{"compound": "pyrite-type PdSb2", "measured": "band gap = 0 eV (a metal, no gap)", "method": "rSCAN", "calculated band gap [eV]": 0.0}
{"compound": "MoSeTe", "space_group": "P63mc", "method": "r2SCAN meta-GGA", "calculated band gap [eV]": 0.8}
{"compound": "Ge5Se4Te", "space_group": "C2/m", "system": "at 2 GPa", "method": "r2SCAN meta-GGA", "remark": "doubtful: the gap is so narrow that the bands may be crossed or inverted", "calculated band gap [eV]": 0.1}
{"compound": "CdScInO4", "space_group": "R3m", "system": "-1.5% uniaxial strain along [0001]", "method": "RPBE", "calculated band gap [eV]": 1.4}
{"compound": "Li2TaNbO6", "space_group": "I4mm", "system": "+1.5% biaxial strain in the (001) plane, other dimensions held", "method": "GW (G0W0 from PBE)", "calculated band gap [eV]": 3.4}
{"compound": "tetragonal PbTiO3", "space_group": "P4mm", "system": "+1% biaxial strain in the (110) plane", "method": "GW (G0W0 from LDA)", "calculated band gap [eV]": 3.2}
{"compound": "Y2O2Te", "space_group": "I4/mmm", "method": "DFT (PBE)", "calculated band gap [eV]": 1.0}
{"compound": "ordered W0.5Mo0.5Te2", "space_group": "Pmmn", "system": "+1.5% uniaxial strain along [001]", "method": "DFT (PBE)", "calculated band gap [eV]": 0.8}
{"compound": "Cd2ZnSSe2", "space_group": "Cm", "system": "-2% biaxial strain in the (100) plane", "method": "HSE06@PBE", "remark": "doubtful: the k-mesh, or the interpolation on it, may be too coarse", "calculated band gap [eV]": 1.6}
{"compound": "PtCs2C2", "space_group": "P-3m1", "method": "GW (G0W0 from PBE)", "calculated band gap [eV]": 1.7}
{"compound": "RhHfSiP", "space_group": "P4/nmm", "method": "DFT (PBEsol)", "calculated band gap [eV]": 0.0}
{"compound": "ordered W0.4Mo0.6N", "space_group": "P-6m2", "system": "+1.6% biaxial strain in the (0001) plane, other dimensions held", "method": "DFT (PBEsol)", "calculated band gap [eV]": 0.0}
{"compound": "BiSnLi", "space_group": "F-43m", "method": "HSE06 hybrid DFT", "calculated band gap [eV]": 0.0}
{"compound": "cubic Li3Sb", "measured": "band gap = 1.25 eV (β)", "method": "HSE06 hybrid DFT", "calculated band gap [eV]": 1.3}
{"compound": "VTaO5", "space_group": "P2/m", "system": "at 5 GPa", "method": "GLLB-SC", "calculated band gap [eV]": 2.4}
{"compound": "Sn3CdS4", "space_group": "R-3m", "system": "-3% uniaxial strain along [0001]", "method": "DFT (PBE)", "calculated band gap [eV]": 0.0}
{"compound": "tetragonal TiBaO3", "measured": "band gap = 3.25 eV", "method": "GW (G0W0 from LDA)", "calculated band gap [eV]": 3.4}
{"compound": "ordered Ge0.75Si0.25O2", "space_group": "C2", "system": "+3% uniaxial strain along [100]", "method": "HSE06@PBE", "calculated band gap [eV]": 5.5}
{"compound": "Mg4ZnO5", "space_group": "I4/m", "method": "HSE06@PBE", "calculated band gap [eV]": 5.0}
{"compound": "RbCuScN2", "space_group": "P-4m2", "system": "+3% uniaxial strain along [100], other dimensions held", "method": "DFT (PBE)", "calculated band gap [eV]": 0.0}
{"compound": "SrBaNBr", "space_group": "R3m", "method": "DFT (PBE)", "calculated band gap [eV]": 1.5}
{"compound": "Hf3SrBa2O9", "space_group": "P-3m1", "method": "DFT-LDA", "calculated band gap [eV]": 3.4}
{"compound": "stishovite (SiO2)", "space_group": "P4_2/mnm", "system": "at 2 GPa", "measured": "SiO2 (P42/mnm) at ambient pressure: optical gap = 8.75 eV (single crystal, 290 K, optical absorption threshold)", "method": "GW (G0W0 from PBE)", "calculated band gap [eV]": 8.0}
{"compound": "CdPbS2", "space_group": "P3m1", "method": "HSE06@PBE", "calculated band gap [eV]": 1.9}